Computed values

GGA-PBE predicts that AuNi4Co2Fe (Pmm2) (+2% equibiaxial strain in (100)) has an average DOS within approximately ±0.2 eV of the Fermi level of 1.000 states/eV per atom, a spin polarisation in the vicinity of the Fermi level of -67.29 % and a largest on-site spin moment of 2.713 μ_B. r²SCAN predicts that antiperovskite GaCr3N has a cell volume per atom of 11.0 Å³ per atom. SevenNet-l3i5 (machine-learned potential) predicts that Nb2SrBaO6 (P4/mmm) (+2% equibiaxial strain in (100)) has a cell volume per atom of 14.4 Å³ per atom. GGA-PBE predicts that Sn2Ge5Si (P3m1) has a ΔE_f of 0.07 eV per atom. revTPSS predicts that Co4V3TiSi4 (Pm) (+0.8% strain applied along the [100] axis) has an average DOS within approximately ±0.4 eV of the Fermi level of 0.705 states/eV per atom. PET-OMAD-S (machine-learned potential) gives NiCo3Si8 (Pm-3m) (-4.5% equibiaxial strain in (110)) a cell volume per atom of 11.8 Å³ per atom. GGA-PBE gives NiMgO2 (R-3m) a largest on-site spin moment of 1.548 μ_B. PET-OMat-S (machine-learned potential) predicts that Sc2AgS4 (I4/mmm) has a ΔE_f of -0.75 eV per atom. GGA-PBEsol predicts that Zr3La4O12 (R-3) (+1.5% shear, axes [11-20] and [0001]) has an electron effective mass m* of 1.65 m₀. GGA-PBE predicts that Ga6Ni6Sb (Immm) has a unit cell dimension a of 5.071 Å, a b-axis length of 8.152 Å and a lattice parameter c of 8.815 Å. r²SCAN gives GaIn3P4 (P3m1) (+1% strain applied along the [1-100] axis) an E(ε) − E(0) of 0.772 meV atom⁻¹ and a uniaxial tensile stress (negative in compression) of 1.024 GPa. GFN1-xTB (tight binding) predicts that Ga3In2N5 (R3m) (-1.2% equibiaxial strain in (0001)) has an E(ε) − E(0) of 2.208 meV atom⁻¹ and an average in-plane stress (tensile positive) of -2.085 GPa. PET-OMAD-S (machine-learned potential) predicts that Si3C (R3m) (-3% strain applied along the [0001] axis) has a cell volume per atom of 14.4 Å³ per atom. GGA-PBE gives AlGa5N5Sb (Cm) a calculated E_g of 0.00 eV. PBE+D3(BJ) gives stannic sulfide (P42/nmc) (remark: without LO-TO splitting) a highest Γ-point phonon frequency of 373 cm-1. Measurements on SnS2 (P-3m1) find a highest zone-centre phonon of 339 cm⁻¹ (single crystal, room-temperature far-infrared reflectivity). RPBE gives Zn4STe2Se (Pmm2) an electron effective mass m* of 0.10 m₀.